VBr3 (C2/m), FM state; r²SCAN (remark: doubtful: it includes the strain energy of another functional's geometry); E_form: -1.30 eV/atom; vs observed: VBr3 (BiI3 type, R-3): formation enthalpy = -447 kJ/mol, or -1.16 eV/atom
Fe2Co3Cu3 (P-4m2), +1% [110] uniaxial strain; PBEsol; a: 3.577 Å; lattice parameter c: 6.878 Å; mass density: 9.043 g/cm3; mean nearest-neighbour (NN) spacing: 2.465 Å; min. Fe–1NN distance: 2.450 Å; d_max from Fe to its first coordination shell: 2.540 Å
CTGS (Ca3Ga3Si2TaO14); r²SCAN; E_form: -2.93 eV/atom
Rh4CuAl3 (Pmmm), at a pressure of 4.5 GPa; r²SCAN; a: 2.951 Å; unit-cell parameter b: 4.166 Å; lattice parameter c: 8.333 Å; mass density: 9.015 g/cm3; mean nearest-neighbour (NN) spacing: 2.526 Å; min. Rh–1NN distance: 2.515 Å
Mg2Lu2O5 (P63/mmc); PBEsol; average electron effective mass: 0.38 m₀
GaTaO4 (P1); SOGGA; calculated band gap: 3.03 eV; vs observed: GaTaO4 (P2/c): band gap = 4.61 eV (powder, diffuse reflectance)
Sn3Si3N8 (C2); GW (G0W0 from r²SCAN); calculated E_g (direct): 3.009 eV
BaInAlF6 (P312); PBEsol; minimum optical phonon frequency ω_min at the Γ point (imaginary modes negative): -62.30 cm⁻¹
BaCoSe2O8 (R-3), ↑↑ spin arrangement; optPBE-vdW; largest on-site spin moment: 2.580 μ_B
BaAl2ZrO6 (R32); r²SCAN; E_form: -3.15 eV/atom
KNaTa2O6 (Amm2); vdW-DF-C09 (remark: doubtful: it includes the strain energy of another functional's geometry); E_form: -2.95 eV/atom
In2SeS (P-3m1); PET-OMAD-S+D3(BJ) (machine-learned potential); K_0: 38 GPa
BiSbOTe2 (Cmc21); r²SCAN; average electron effective mass: 0.18 m₀
Y4Ag3Zn (P4/mmm), biaxial ε_∥ = +2%, (001) plane; LDA; density of electronic states g(E) within roughly 0.2 eV on either side of the Fermi level: 0.734 states/eV per atom
RuCrCoGa (F-43m); r²SCAN+rVV10; E_form: -0.15 eV/atom
Cu2ZnSnSe4 (I-42m), +6.75% shear strain between [110] and [001]; PBEsol+D3(BJ); calculated band gap: 0.00 eV; vs observed: unstrained Cu2ZnSnSe4 (I-4): band gap = 1.05 eV (single crystal, electrolyte electroreflectance)